Cs2TiO(P2O7) (P212121): calculated and measured properties

Volume
- measured: 17.94 Å³/atom (diffraction)
- calculated, r2SCAN meta-GGA: 17.98 Å³/atom